First-principles data

Pd3AuTe8 (#12), gold-site arsenic, 1 out of 4 by SevenNet-l3i5 (machine-learned potential) → substitution energy 0.3 eV
HfTaSe3Te (P3m1), As substituting for Te, 1 in 4 by r2SCAN+rVV10+SOC → density of states within about 0.4 eV of the Fermi level 0.340 states/eV per atom
V4C2PS (P-6m2) by PBEsol+DMFT → largest lasting moment of a d shell in the paramagnet 0.214 μB, largest instantaneous moment of a d shell 1.804 μB
Zn3Ga2Ge3N8 (Cmm2), Bi substituting for Ge (site 2 of 2), 1 in 6 by r2SCAN meta-GGA → substitution energy 4.1 eV
Ce5Si3 (I4/mcm) by EV93 → largest spin moment on one atom 0.898 μB
LiIrBi2O6 (#146), neutral oxygen vacancy (next to 1 Ir), 30-site supercell, all Δμ = 0 relative to the elemental phases by MACE-MPA-0 (machine-learned potential) → defect formation energy 2.6 eV
NbW3Se5Te3 (P1), S substituting for Se (site 5 of 5), 1 in 10 by r2SCAN meta-GGA → density of states within about 0.4 eV of the Fermi level 0.362 states/eV per atom
Hf2Ti3Al2C3 (#166), neutral aluminum vacancy, supercell size: 40 atoms by r2SCAN meta-GGA → mean outward shift of the defect site's first shell of neighbours 0.008 Å, largest shift of a host atom 0.053 Å
La2Nb2O5S2 (#139), neutral niobium vacancy, supercell size: 33 atoms by DFT (PBEsol) → density of states within about 0.4 eV of the Fermi level 0.087 states/eV per atom
NaCl-type HgPo by OFR2 → volume 29 Å³/atom; vs measured: volume 30.52 Å³/atom (diffraction)
TaV2Ru (F-43m), neutral V vacancy (next to 4 Ru and 4 V), 32-atom cell, from the pure elements by MACE-MPA-0 (machine-learned potential) → defect formation energy 3.0 eV
Fe6Ga2Al (#12) by r2SCAN meta-GGA → lattice constant a 4.495 Å, lattice constant b 13.13 Å, lattice constant c 4.319 Å